Calculated properties

crystal & symmetry & case & theory & remark & result & observed \\
\hline
CoNiPt2 & Pmmm & periodic 2/2 multilayer & PBEsol & - & ρ 16.37 g/cm3; ⟨dNN⟩ 2.611 Å; lattice constant a 2.669 Å; lattice parameter b 3.615 Å; lattice parameter c 10.68 Å; mean separation ⟨d⟩ between nickel and its 12 closest neighbors 2.633 Å & - \\
CoNi3Se4 & P-43m & - & PBEsol+DMFT & - & calculated E_gap 0.00 eV & - \\
Sn2Ge2SSe3 & Pm & periodic 2/2 multilayer & rev-vdW-DF2 & - & E_f -0.37 eV per atom & - \\
chalcopyrite CuBSe2 & - & - & TASK & - & median of the energy distribution of optical transitions 6.020 eV & - \\
TaTi & P4/nmm & 2 + 2 superlattice & MS-B86bl & - & calculated E_gap 0.00 eV & - \\
PdTeSe & P3m1 & periodic 3/3 multilayer & HSEsol & - & calculated E_gap 0.00 eV & - \\
Sc2Ni8ZnAu & P-4m2 & 1 + 1 superlattice & mBEEF & doubtful: it includes the strain energy of another functional's geometry & E_f -0.43 eV per atom & - \\
TiNbCoNiCu2 & P-3m1 & periodic 2/2 multilayer & BEEF-vdW & - & density of states within about 0.4 eV of the Fermi energy 0.958 states/eV per atom & - \\
Nb3Co & Pm-3n & - & PBEsol & - & cell volume per atom 15.8 Å³/atom & - \\
La2PdPtGa2N2 & P-4m2 & periodic 1/1 multilayer & PBEsol & - & density of states within about 0.4 eV of the Fermi energy 0.330 states/eV per atom & - \\
Cd2ZnHgS4 & Pc & periodic 2/2 multilayer & PET-OMat-S (machine-learned potential) & - & Hill-averaged shear modulus GH 20.16 GPa; modulus of elasticity (Hill average) 53.89 GPa; Hill-averaged Poisson ratio 0.336; polycrystalline longitudinal sound velocity 3.966 km/s; transverse elastic wave velocity in the polycrystal 1.969 km/s; Debye temperature from elastic wave velocities 225.9 K & - \\
TaRu & P4/nmm & - & r2SCAN & - & cell volume per atom 16.0 Å³/atom & TaRu (P4/mmm): volume 15.79 Å³/atom (diffraction) \\
ZrCuSiAs-type LaZnAsO & - & - & DD-r²SCANH & - & strong optical absorption onset E_onset at 10 μm⁻¹ 3.125 eV; reflectance R at λ = 589 nm 27.46 %; 589 nm refractive index 3.202; optical constant k at λ = 589 nm 0.002; 193 nm refractive index 1.668; optical constant k at λ = 193 nm 2.113 & - \\
Nb4C3 & R-3m & - & TASK & - & calculated E_gap 0.00 eV & - \\
ScNbN2 & R3m & - & r2SCAN & - & cell volume per atom 11.0 Å³/atom & - \\
B19 WIr & Pmma & - & RPA@r²SCAN & - & E_f -0.31 eV per atom & - \\
CuPtCo2O4 & P2/m & periodic 1/1 multilayer & SevenNet-l3i5 (machine-learned potential) & - & Hill-averaged shear modulus GH 35.99 GPa; modulus of elasticity (Hill average) 95.80 GPa; Hill-averaged Poisson ratio 0.331; polycrystalline longitudinal sound velocity 4.106 km/s; transverse elastic wave velocity in the polycrystal 2.065 km/s; Debye temperature from elastic wave velocities 311.6 K & - \\
Ba2AgIrS4 & Amm2 & periodic 2/2 multilayer & HSE06 & - & density of states within about 0.4 eV of the Fermi energy 0.221 states/eV per atom & - \\
Hf2Ru2SiGe & P-6m2 & periodic 2/2 multilayer & r²SCAN+SOC & - & E_f -0.65 eV per atom & - \\
Ba2SrMgS4 & P2/m & - & BEEF-vdW & - & mh* (harmonic average over directions) 0.585 m0 & - \\
YZrCoNiAl & Pmm2 & periodic 1/1 multilayer & PET-OMat-S (machine-learned potential) & - & K0 110 GPa & - \\
NiPtO4 & P-3m1 & periodic 1/1 multilayer & HISS+SOC & - & mh* (harmonic average over directions) 1.978 m0 & - \\
Sc4Mn2Fe2Si3Ge & Pm & 4 + 4 superlattice & PBEsol & - & magnetization M 0.40 Bohr magnetons per atom & - \\
ZrTiIr & Imma & - & r2SCAN & - & E_f -0.86 eV per atom & - \\
LiNbO3-type magnesium metatitanate & - & - & r2SCAN & - & lattice constant a 5.067 Å; lattice parameter c 13.73 Å; ρ 3.921 g/cm3; ⟨dNN⟩ 1.895 Å; mean separation ⟨d⟩ between titanium and its 3 closest neighbors 1.858 Å & a = 5.077, c = 13.716 Å (LiNbO3-type, quenched from 21 GPa and 1600 °C, measured at ambient pressure, powder X-ray diffraction); MgTiO3 (rhombohedral, R-3): density 3.84 g/cm³ \\
BaLaNO & R3m & - & r2SCAN & - & cell volume per atom 19.9 Å³/atom & - \\
MoMnFeGa & F-43m & - & OFR2 & - & cell volume per atom 12.2 Å³/atom & - \\
Sn3Pb3SeSTe4 & Pm & periodic 1/1 multilayer & PET-OMat-S (machine-learned potential) & - & cell volume per atom 32.4 Å³/atom & - \\
Cd4MgHgSe4Te2 & Pmm2 & periodic 1/1 multilayer & r2SCAN & - & E_f -0.71 eV per atom & - \\
NiSnBiSb & Pm & 1 + 1 superlattice & r2SCAN & - & cell volume per atom 29.5 Å³/atom & - \\
Ag4Si2TeSSe4 & Cm & periodic 1/1 multilayer & LDA & - & E_f -0.19 eV per atom & - \\
Y2AgMg & Fm-3m & - & PET-OMat-S (machine-learned potential) & - & Hill-averaged Poisson ratio 0.307; polycrystalline longitudinal sound velocity 3.994 km/s; transverse elastic wave velocity in the polycrystal 2.108 km/s; Debye temperature from elastic wave velocities 237.9 K & - \\